DFT results

DFT-r2SCAN gives WZn7 [Fm-3m] a bulk modulus of 124 GPa. r2SCAN+rVV10 predicts that Ba2TeSe [P4/mmm] has a bulk modulus of 36 GPa. DFT-r2SCAN predicts that tetragonal LiInO2 has a bulk modulus of 108 GPa. Experimentally, MnN (I4/mmm) has a bulk modulus of 173 GPa (powder, X-ray diffraction in a diamond anvil cell). DFT-r2SCAN gives MnN [F-43m, cubic] a bulk modulus of 157 GPa. DFT-r2SCAN predicts that Ba3Zn4Sn2 [C2/m] has a bulk modulus of 36 GPa. DFT-r2SCAN predicts that In3Se2S2 [C2/m] has a bulk modulus of 49 GPa. DFT-r2SCAN predicts that LaScCu2Si2 [P-3m1, trigonal] has a bulk modulus of 100 GPa. r2SCAN+U predicts that Sr2VF6 [P21/c, monoclinic] has a bulk modulus of 41 GPa.